Calculated properties

Crystal; Space group; System; experimental value; Functional; Atomic volume [Å³ per atom]
cadmium zinc gallium oxide CdZnGa₄O₈; F4̄3m; +1.2% uniaxial deformation along [110]; -; GFN1-xTB (tight binding); 11.9
6H-SiC; P6₃mc; +1% (0001) biaxial strain; unstrained SiC (6-layer polytype, P63mc): volume = 10.36 Å³/atom (diffraction); DFT (PBE); 10.7
Ta₃SbO₁₀; Pmm2; -; -; DFT (PBEsol); 13.8
yttrium aluminum silicide Y₂AlSi₂; Immm; +4.5% uniaxial deformation along [010]; unstrained Y2AlSi2 (Immm): volume = 20.17 Å³/atom (diffraction); DFT (r2SCAN); 20.8
BiSbO₄; Cmmm; +1.6% (001) biaxial strain; unstrained BiSbO4 (C2/c): volume = 12.86 Å³/atom (293 K, diffraction); DFT (PBEsol); 14.6
rock-salt NaF; -; -; volume = 12.44 Å³/atom (303 K, diffraction); SevenNet-l3i5 (machine-learned potential); 13.0
Cu; Fm-3m; -; volume = 11.81 Å³/atom (diffraction); GFN1-xTB (tight binding); 14.0
BaSrTi2O6; P4/mmm; +1.2% biaxial strain in the (100) plane; -; PET-OMAD-S (machine-learned potential); 12.4
GeTi2O6; C2; -; -; MACE-MPA-0 (machine-learned potential); 18.2
In3P2As; Pmm2; -; -; DFT (PBEsol); 26.3
CsCl-type CsI; -; -1.2% (110) biaxial strain; unstrained CsI (Pm-3m): volume = 47.62 Å³/atom (diffraction); DFT (PBEsol); 46.7
InGaSbAs; R3m; -; -; MACE-MPA-0 (machine-learned potential); 29.7
rock-salt ZnO; -; -1% (111) biaxial strain; unstrained ZnO (P63mc): volume = 11.90 Å³/atom (293 K, diffraction); DFT (LDA); 9.3
indium gallium oxide InGaO₃; P6₃/mmc; -0.8% (0001) biaxial strain; unstrained InGaO3 (P63/mmc): volume = 11.42 Å³/atom (diffraction); PET-MAD-S 1.6 (machine-learned potential); 11.4
Y₃Si₆N₁₁; P4bm; -1% uniaxial deformation along [001]; -; MACE-MPA-0+D3(BJ) (machine-learned potential); 11.7
Al2SbBi; Pm; -; -; PET-OMat-S (machine-learned potential); 31.8
hafnium tin titanium oxide HfSnTi₂O₈; P2; -; -; DFT (PBE); 13.0
S; C2/m; -; S (Fddd): volume = 25.76 Å³/atom (298 K, diffraction); PW91; 18.7
gallium aluminum oxide GaAlO₃; R32; -3.6% (101̄0) biaxial strain; -; DFT (r2SCAN); 8.7
2H ε-GaSe; -; -; volume = 24.14 Å³/atom (diffraction); PBE+D3(BJ); 24.6
rutile VO₂; -; under 6 GPa pressure; VO2 (P42/mnm) at ambient pressure: volume = 9.77 Å³/atom (diffraction); AM05; 9.4
aluminum tantalum oxide AlTaO₄; P1; Cm ordering, 62% unlike pairs; AlTaO4 (C2/m): volume = 11.73 Å³/atom (diffraction); PET-MAD-S 1.6 (machine-learned potential); 12.4
RuAg intermetallic; P4/mmm; -; -; PW91; 15.7
full-Heusler NbFe₂Al; Fm3̄m; -; -; DFT (PBEsol); 12.6